| crystal | symmetry | case | functional | remark | result | observed |
|---|---|---|---|---|---|---|
| Sr2BC3N3 | Pm | - | r2SCAN | - | atomic volume 17.3 A^3/atom | - |
| C14 Be2W | P63/mmc | - | PBE | - | ρ 10.65 g/cc; energy relative to competing phases -225 meV per atom; energy of cohesion 5.58 eV/atom; DOS(E_F) 0.33 per eV per atom | density 10.744 g/cm³ (X-ray density) |
| NaLiFeO3 | Fdd2 | - | r2SCAN+U | - | magnetization M 0.00 μB per atom | - |
| Heusler Pd2DySb | - | - | PBE | 4f moments left out | magnetization M 0.00 μB per atom | - |
| Bi5TiPr3 | P63/mcm | - | r2SCAN+rVV10 | - | compression modulus 62 GPa | - |
| SO2 | Aea2 | - | r2SCAN+D4 | - | ρ 2.03 g/cc; energy relative to competing phases -36 meV per atom | SO2 (phase not stated): density 1.9 g/cm³ |
| Rh3Mg | Pm-3m | - | r2SCAN | - | magnetization M 0.00 μB per atom | - |
| Ra3SnO4(O2) | Pmmm | - | HSE06 | - | enthalpy of formation -2.05 eV/atom | - |
| LiZnPS4 | I41 | - | r2SCAN | - | atomic volume 21.4 A^3/atom | LiZnPS4 (I-4): volume 20.96 Å³/atom (diffraction) |
| TiP2Se3S3 | P1 | - | r2SCAN | - | atomic volume 25.6 A^3/atom | - |
| K4Fe4O7Cl2 | P-3 | - | PBE | - | maximum local magnetic moment 3.18 μ_B; spontaneous magnetization 0.00 T; energy change from FM to the most stable non-FM ordering -641 meV per magnetic atom | - |
| AlCo4Si3 | R3 | - | PBE | - | enthalpy of formation -0.58 eV/atom | - |
| GaBaKTe5 | I4/mcm | - | r2SCAN+rVV10 | - | enthalpy of formation -0.94 eV/atom | - |
| NiCrS2 | R3m | - | r2SCAN | - | maximum local magnetic moment 2.79 μ_B; spontaneous magnetization 0.39 T; absolute DOS spin polarization at E_F 77 %; energy change from FM to the most stable non-FM ordering 24 meV per magnetic atom | - |
| wolframite-type scandium orthotantalate | P2/c | - | HSE06 | - | calculated minimum direct band gap 5.84 eV | - |
| Li3Na2Si2H13 | P321 | - | r2SCAN | - | ρ 1.13 g/cc; energy relative to competing phases 63 meV per atom; energy of cohesion 2.47 eV/atom | - |
| Bi4B4O3F6 | R32 | NM calculation | r2SCAN+rVV10 | - | ρ 5.57 g/cc; energy of cohesion 5.02 eV/atom | - |
| tungsten diarsenide | C2/m | NM calculation | r2SCAN+D4 | - | atomic volume 16.8 A^3/atom | - |
| nickel monoaluminide | P213 | compare: structure | RPBE against the same structure | - | RPBE energy relative to the lower-energy structure reported for its trial 23 meV per atom | - |
| Li3GaP2 | Cmce | - | r2SCANh | - | calculated VBM–CBM gap 2.09 eV | band gap 2.18 eV (powder, UV-Vis reflectance) |
| VTiO3 | R-3 | - | r2SCAN+rVV10 | - | ρ 4.78 g/cc; energy relative to competing phases -36 meV per atom; energy of cohesion 6.72 eV/atom | - |
| BiAuS2 | P3121 | - | r2SCAN+D4 | - | ρ 7.88 g/cc; energy relative to competing phases 46 meV per atom | - |
| trigonal trimagnesium diantimonide | - | - | r2SCAN | - | ρ 4.03 g/cc; energy of cohesion 2.53 eV/atom | density 4.088 g/cm³ (298 K) |
| Li5BC2 | R-3m | - | r2SCAN | - | enthalpy of formation -0.06 eV/atom | - |